With DFT-PBEsol, we obtain for Al6P5As (space group C222) (at 3 GPa) (remark: without LO-TO splitting) a highest zone-center phonon frequency of 457 cm-1.
Calculations on Cs2Li2ThO4 (space group C2/m) with hybrid DFT (HSE06) yield a calculated smallest direct gap of 5.154 eV, a shear modulus (Hill average) of 20.92 GPa, a Young's modulus (Hill average) of 54.78 GPa, a Poisson's ratio (Hill average) of 0.309, a longitudinal speed of sound in a polycrystal of 3.544 km/s and a transverse speed of sound in a polycrystal of 1.862 km/s.
With optB86b-vdW+U, we obtain for AgZn2GaSe4 (space group I-42m) (+2.4% uniaxial strain along [110]) a calculated smallest direct gap of 0.784 eV.
Calculations on RbAsCl3F (space group P1) ((001) biaxial strain, ε = -3%) with DFT-PBEsol yield a lowest optical phonon at the zone centre (negative if imaginary) of 50.95 cm⁻¹, a mean electronic relative permittivity of 2.838 and a long-wavelength refractive index (mean over directions) of 1.685.
Calculations on Hf3S5Te (space group P3m1) with SevenNet-0 (machine-learned potential) (remark: doubtful: it includes the strain energy of another functional's geometry) yield a formation energy of -1.4 eV/atom.
Calculations on sphalerite-type cadmium telluride with hybrid DFT (HSE06) yield a calculated smallest direct gap of 1.503 eV. In the lab, CdTe (F-43m) shows a band gap of 1.44 eV.
Calculations on ScInN2 (space group R3m) ((0001) biaxial strain, ε = -1.5%) with hybrid DFT (HSE06) yield a calculated smallest direct gap of 2.336 eV.
Calculations on HfTiN2S (space group I4mm) (+1% (001) biaxial strain, out-of-plane dimension fixed) with DFT (LDA) yield a calculated band gap of 0.5 eV.
With HSE06+BSE, we obtain for CsAcF4 (space group P4/mmm) a refractive index at 589 nm with excitons of 1.604.
Calculations on Al5Ni (space group P4/mmm) with OFR2 yield a volume of 14 Å³/atom.
With TPSS, we obtain for HfIr3 (space group Pm-3m) a density of states within about 0.2 eV of the Fermi level of 0.683 states/eV per atom and a mean Fermi velocity of 4.936 10⁵ m/s.
With DFT-PBEsol, we obtain for LiZnBiF6 (space group P3) (remark: without LO-TO splitting) a highest zone-center phonon frequency of 432 cm-1.
Calculations on MnCo3Se4 (space group P-43m) with revTPSS (remark: doubtful: it includes the strain energy of another functional's geometry) yield a formation energy of 0.0 eV/atom.
Calculations on TaVAu10 (space group Imm2) with DFT (LDA) (remark: not the ground state; doubtful: it includes the strain energy of another functional's geometry) yield a formation energy of 0.0 eV/atom.
Calculations on LuSc3N4 (space group P-43m) with PET-MAD-S 1.6+D3(BJ) (machine-learned potential) yield a longitudinal speed of sound in a polycrystal of 6.149 km/s, a transverse speed of sound in a polycrystal of 2.912 km/s and an elastic Debye temperature of 397.9 K.
Calculations on manganese niobate (MnNb2O6) (space group C2/m) with WC yield a net magnetic moment of 0.6 μB/atom.
Calculations on Ba2IBr3 (space group P-4m2) with RPA@r²SCAN yield a formation energy of -2.5 eV/atom.
Calculations on PbGe4SSe4 (space group R3m) with PET-OMat-S (machine-learned potential) yield a bulk modulus of 34 GPa.
Calculations on MgHgS2 (space group P-4m2) (-1% axial strain in the [100] direction) with PET-OMAD-S (machine-learned potential) yield a lowest optical phonon at the zone centre (negative if imaginary) of 51.78 cm⁻¹.
With DFT (r2SCAN), we obtain for La2CuGeAl6 (space group P4mm) a resistivity from phonons at 300 K (in the basal plane) of 44.14 μΩ cm, a resistivity from phonons at 300 K (along c) of 30.70 μΩ cm, an electron-phonon coupling constant λ of 0.389 and an electrons' mean free path at 300 K of 5.936 nm.
Calculations on Ba2GaVO6 (space group Fm-3m) with DSH yield a calculated smallest direct gap of 3.650 eV.
With DFT-PBEsol, we obtain for Sc5C3N (space group P6_3mc) (remark: without LO-TO splitting) a highest zone-center phonon frequency of 635 cm-1.
With MACE-MPA-0 (machine-learned potential), we obtain for SrCuAgSnSSe3 (space group P1) a shear modulus (Hill average) of 12.59 GPa, a Young's modulus (Hill average) of 33.05 GPa, a Poisson's ratio (Hill average) of 0.312, a longitudinal speed of sound in a polycrystal of 2.956 km/s, a transverse speed of sound in a polycrystal of 1.545 km/s and an elastic Debye temperature of 175.0 K.
Calculations on Lu2PdAg (space group P4/mmm) (+1.5% uniaxial strain along [110]) with DFT (r2SCAN) (remark: doubtful) yield a density of states within about 0.2 eV of the Fermi level of 0.535 states/eV per atom and a mean Fermi velocity of 6.992 10⁵ m/s.
With DFT (r2SCAN), we obtain for NiAgCu3 (space group Imm2) ((001) biaxial strain, ε = +3%) a volume of 13 Å³/atom.
With DFT-PBEsol, we obtain for Zn2InNO2 (space group Cmc21) a lowest optical phonon at the zone centre (negative if imaginary) of 85.42 cm⁻¹.
With PET-OMat-S (machine-learned potential), we obtain for Ga4C3 (space group R-3m) (-1.6% biaxial strain in the (0001) plane) an energy relative to the unstrained cell of 7.541 meV/atom and a mean in-plane stress, positive in tension of -6.128 GPa.
Calculations on Hf2SiGeO8 (space group I-4m2) with DFT (r2SCAN) yield a mean lattice thermal conductivity at 300 K of 13.02 W/(m K), a lattice thermal conductivity across the c axis at 300 K of 12.90 W/(m K), a lattice thermal conductivity along the c axis at 300 K of 13.26 W/(m K) and a mean lattice thermal conductivity at 300 K with a single isotope of each element of 13.10 W/(m K).
With r²SCAN+SOC, we obtain for α-Ta2C (space group P-3m1) (+0.8% biaxial strain in the (11-20) plane) a volume of 14 Å³/atom. Experiment gives unstrained Ta2C (P-3m1) a volume of 13.77 Å³/atom (293 K, diffraction).
With HSE06+BSE, we obtain for HfGe2TiO8 (space group Cmmm) a refractive index at 589 nm with excitons of 2.237.
Calculations on SrRu2GeAs (space group I4mm) with DFT-PBEsol yield a lowest optical phonon at the zone centre (negative if imaginary) of 120.9 cm⁻¹.
With DFT (r2SCAN), we obtain for VW2 (space group I4/mmm) a resistivity times mean free path, ρλ (in the basal plane) of 8.056 10⁻¹⁶ Ω m² and a resistivity times mean free path, ρλ (along c) of 8.744 10⁻¹⁶ Ω m².